Calculated properties

## Ti₂VS₄Te₂ in No. 12
PBEsol+DMFT results
computed E_g: 0.00 eV

## BaMoO4 in C2/c, Ir substituting for Mo, 1 in 4
DD-r2SCANH results
remark: doubtful
computed largest E_g near the Fermi energy: 3.160 eV
measured: undoped BaMoO4 (scheelite, I41/a): optical gap 4.3 eV (powder, solid-state synthesis at 900 C, crystallite size 154 nm, UV-Vis absorption)

## Cs₂PtF₆ (cesium hexafluoroplatinate(IV)) in No. 164, (112̄0) facet, 9.3 Å film
DFT (r2SCAN) results
EA: 4.07 eV

## Pt₄Pd₅Ge₄ (platinum palladium germanide) in No. 87
PET-OMat-S (machine-learned potential) results
wavenumber of the lowest-lying optical phonon at the Brillouin zone centre (negative if imaginary): 30.30 1/cm

## Li2Al2SeTe3 in C2
DFT (PBEsol) results
hole eff. mass (directional harmonic avg.): 0.451 m0
modulus of rigidity (Hill average): 13.25 GPa
E_Hill: 34.97 GPa
Poisson's ratio (Voigt–Reuss–Hill average): 0.319
longitudinal wave speed c_L in a polycrystal: 3.555 km/s
transverse wave speed c_T in a polycrystalline solid: 1.831 km/s

## V₁₀Mn intermetallic in No. 12
DFT-LDA results
computed E_g: 0.00 eV

## tetragonal Pt₃Al in No. 127
DFT (PBEsol) results
heat of formation: -0.72 eV/atom
measured: formation enthalpy -280 kJ/mol (quoted from the de Boer 1988 and Pretorius 1991 compilations)

## Ta2Mo13 in P-1
GAM results
N(E) within ~0.4 eV of E_F: 0.527 states/eV per atom

## La₂AgCu intermetallic in No. 123, (110) facet, 13.1 Å film
r2SCAN+SOC results
work function φ: 2.83 eV

## Rh₂ZnIn₅ intermetallic in No. 84, (001) facet, 3.6 Å film
vdW-DF3-opt2 results
N(E) within ~0.2 eV of E_F: 0.742 states/eV per atom

## Ti2ZnO in Cmcm, (001) surface, 10.3 Å film
HSE12s results
N(E) within ~0.2 eV of E_F: 0.457 states/eV per atom

## MgTi₅Ni₆ intermetallic in No. 12, scandium atom occupying a titanium lattice site (site 2 of 3), 1 in 10
rev-vdW-DF2 results
N(E) within ~0.4 eV of E_F: 0.981 states/eV per atom

## Cu₂HgI₄ (copper(I) tetraiodomercurate(II)) in No. 111
hybrid DFT (HSE06) results
computed highest occupied to lowest unoccupied eigenvalue gap: 1.411 eV

## ZrTiO4 in I41md, neutral Zr vacancy, 36-atom cell
vdW-DF-C09 results
remark: doubtful: the moment doesn't fit the electron count, so bands are partly filled on this k-mesh
total spin magnetic moment of the cell: 3.774 μ_B
largest local spin magnetic moment μ_spin: 0.874 μ_B

## Ba₂ScP₂ (barium scandium phosphide) in No. 15, neutral nitrogen interstitial, 30-atom cell, from the pure elements
hybrid DFT (HSE06) results
remark: doubtful: it includes the strain energy of another functional's geometry
E_f: -0.99 eV

## ordered RbAlSe₀.₅S₁.₅ in No. 6
DFT (r2SCAN) results
formation energy referenced to the Ama2 phases of RbAlS₂ and RbAlSe₂: -2.459 meV per atom

## CaF₂ (calcium fluoride) in No. 62, strontium atom occupying a calcium lattice site, 1 in 8
hybrid DFT (HSE06) results
computed largest E_g near the Fermi energy: 9.685 eV
computed highest occupied to lowest unoccupied eigenvalue gap: 9.685 eV
measured: undoped CaF2 (Fm-3m): band gap 12.1 eV

## MgSnO₃ (magnesium metastannate) in No. 161, (112̄0) facet, 5.3 Å film
DFT-LDA results
EA: 5.05 eV

## Ba3BiO in Pm-3m, Ge substituting for Bi, 1 in 8
r2SCAN+SOC results
remark: doubtful
substitution energy: 0.83 eV

## Cd₆S₅Se in No. 10, neutral cadmium interstitial, 48-atom cell
DFT (r2SCAN) results
maximum atomic displacement in the host lattice: 0.610 Å

## kesterite copper zinc germanium sulfide in No. 82, palladium atom occupying a copper lattice site (site 1 of 2), 1 in 8
hybrid DFT (HSE06) results
remark: doubtful: it includes the strain energy of another functional's geometry
substitution energy: 1.32 eV

## Mg2CdZn2Se5 in I-4m2, (100) surface, 8.2 Å film
PBEsol+D3 results
remark: doubtful: it includes the strain energy of another functional's geometry
specific surface energy: 0.64 J m⁻²

## Fe2CoPt2Ni in P4mm
DFT (r2SCAN) results
cell length a: 2.678 Å
c-axis lattice parameter: 10.82 Å
theoretical density: 13.26 g/cc
average nearest-neighbor distance: 2.580 Å
closest atom–atom distance: 2.476 Å

## SbAsO₃, neutral antimony vacancy defect in a sheet, 30-atom cell
HISS results
computed largest E_g near the Fermi energy: 2.920 eV
computed highest occupied to lowest unoccupied eigenvalue gap: 2.417 eV
total spin magnetic moment of the cell: 1 μ_B
largest local spin magnetic moment μ_spin: 0.232 μ_B

## PbO₂ (lead dioxide), (010)-cut slab, about 15 Å thick, with Se for the outermost O
DFT (r2SCAN) results
work function φ: 5.50 eV

## H6AlO4I in C2/c, Ge substituting for Al, 1 in 4
DFT (PBEsol) results
computed highest occupied to lowest unoccupied eigenvalue gap: 0.309 eV

## Nb₃Au intermetallic in No. 123, silver atom occupying a gold lattice site, 1 in 8
hybrid DFT (HSE06) results
remark: doubtful: it includes the strain energy of another functional's geometry
substitution energy: 0.99 eV

## A15 V3Au in Pm-3n, Fe substituting for Au, 1 in 8
rev-vdW-DF2 results
remark: doubtful: it includes the strain energy of another functional's geometry
substitution energy: -0.64 eV

## Ba₂SrCl₆ (barium strontium chloride) in No. 189, sulfur atom occupying a chlorine lattice site (12-fold site), 1 in 36
DFT (PBEsol) results
substitution energy: 3.34 eV

## KRhSe₂ (potassium rhodium selenide) in No. 160, (112̄0) facet, 9.6 Å film
DFT (r2SCAN) results
computed E_g: 0.28 eV

## Ca₃SiO in No. 74
HISS results
computed largest E_g near the Fermi energy: 0.812 eV
computed highest occupied to lowest unoccupied eigenvalue gap: 0.812 eV
measured: band gap 0.87 eV (powder, diffuse reflectance)

## A15 V3Pd in Pm-3n, Si substituting for V, 1 in 24
DFT (r2SCAN) results
N(E) within ~0.4 eV of E_F: 1.154 states/eV per atom